Q: What does r2SCAN+D3(BJ) give for CuNCO [Cmcm]?
A: The density is 3.475 g/cm³, the mean distance to the nearest neighbour is 1.379 Å, the lattice constant b is 9.948 Å, the lattice constant c is 4.972 Å and the mean distance from the Cu site to its 2 nearest neighbours is 1.926 Å.

Q: What does r2SCAN give for Al6PSb5 [P3m1] (remark: doubtful: two programs disagree under PBEsol)?
A: The lattice constant c is 21.16 Å.

Q: What does PET-OMAD-S (machine-learned potential) give for Nb2W3C2N3 [P3m1]?
A: The lowest optical phonon at the zone centre (negative if imaginary) is 81.52 cm⁻¹.

Q: What does r2SCAN give for Cu3Te2 [P4mm]?
A: The formation energy is 0.0 eV/atom.

Q: What does r2SCAN give for ordered In0.2Ga0.4Al0.4As [I-4m2] (+1.5% [110] uniaxial strain)?
A: The volume is 24 Å³/atom.

Q: What does HSE06 give for HfCrSi2C4 [P3m1] (remark: doubtful)?
A: The calculated band gap is 0.4 eV.

Task: estimate the r2SCAN result for HfTiAuCu [P4mm].
Answer: resistivity from phonons at 300 K (in the basal plane) 16.55 μΩ cm, resistivity from phonons at 300 K (along c) 30.02 μΩ cm, electron-phonon coupling constant λ 0.293 and electrons' mean free path at 300 K 7.048 nm

Task: estimate the r2SCAN result for Sr2HgAs2 [Cmc21].
Answer: mean electron effective mass 0.10 m_e

Q: What does SevenNet-l3i5+D3(BJ) (machine-learned potential) give for AgNa2LaI6 [R3]?
A: The shear modulus (Hill average) is 4.10 GPa, the Young's modulus (Hill average) is 11.56 GPa, the elastic constant C11 is 25.64 GPa, the elastic constant C12 is 17.43 GPa, the elastic constant C13 is 19.47 GPa and the elastic constant C33 is 31.28 GPa.

Q: What does PET-OMAD-S (machine-learned potential) give for MgHg2Be2S5 [Imm2]?
A: The formation energy is -0.7 eV/atom.

Task: estimate the HSE06 result for ordered Ga0.5Al0.5Sb [R3m].
Answer: calculated smallest direct gap 1.177 eV

Q: What does PBEsol give for Mg2SiO4 [P-3m1] (+2.4% [1-100] uniaxial strain)?
A: The volume is 11 Å³/atom.
In the lab, unstrained Mg2SiO4 (Pnma) shows a volume of 10.33 Å³/atom (298 K, diffraction).

Q: What does PET-MAD-S 1.6 (machine-learned potential) give for LuPb [Cmcm]?
A: The lowest optical phonon at the zone centre (negative if imaginary) is 28.69 cm⁻¹.

Q: What does HSE06 give for AcHgO6I [P312] (+3% biaxial strain parallel to (10-10), zero out-of-plane strain)?
A: The calculated band gap is 2.8 eV.

Q: What does HSE06+D3(BJ) give for ordered SnS0.5Se0.5Te [P3m1]?
A: The density of states within about 0.2 eV of the Fermi level is 0.119 states/eV per atom, the shear modulus (Hill average) is 22.22 GPa, the Young's modulus (Hill average) is 56.44 GPa, the elastic constant C11 is 98.11 GPa, the elastic constant C12 is 38.61 GPa and the elastic constant C13 is 22.65 GPa.

Q: What does r2SCAN give for PdSiGe [Pmn21] (remark: without LO-TO splitting)?
A: The highest zone-center phonon frequency is 374 cm-1.

Q: What does r2SCAN give for HfZr2GeO8 [C2/m]?
A: The elastic Debye temperature is 593.9 K.

Q: What does LAK give for ScTaAl4 [F-43m]?
A: The density of states within about 0.2 eV of the Fermi level is 0.225 states/eV per atom.

Q: What does PBEsol give for YInSe2 [R3m] (remark: doubtful: it relaxed to a cell whose proportions differ from the given one's by over 8%)?
A: The shear modulus (Hill average) is 21.16 GPa, the Young's modulus (Hill average) is 54.21 GPa, the elastic constant C11 is 66.31 GPa, the elastic constant C12 is 23.92 GPa and the elastic constant C13 is 27.79 GPa.

Task: estimate the PBEsol result for ordered In0.5Ga0.25Al0.25Sb0.75As0.25 [P1] (biaxially strained by +2% in the (001) plane) (remark: without LO-TO splitting).
Answer: highest zone-center phonon frequency 315 cm-1

Task: estimate the r2SCAN result for chalcopyrite CdSnP2.
Answer: density 4.768 g/cm³, mean distance to the nearest neighbour 2.537 Å, lattice constant a 5.933 Å, lattice constant c 11.60 Å and mean distance from the Cd site to its 4 nearest neighbours 2.577 Å
When it is measured, the density is 4.853 g/cm³ (chalcopyrite, X-ray) and a = 5.9 Å.

Task: estimate the HSE06 result for ordered Ta0.25Nb0.75VAl [Pmm2] (+1% biaxial strain parallel to (001), zero out-of-plane strain).
Answer: density of states within about 0.4 eV of the Fermi level 0.601 states/eV per atom, energy relative to the unstrained cell 4.102 meV/atom and mean in-plane stress, positive in tension 4.038 GPa

Q: What does r2SCAN give for ordered Mg0.5Hg0.5SiSb2 [I-4]?
A: The mean electron effective mass is 0.05 m_e.

Task: estimate the r2SCAN result for Pt5Ge [C2/m].
Answer: volume 15 Å³/atom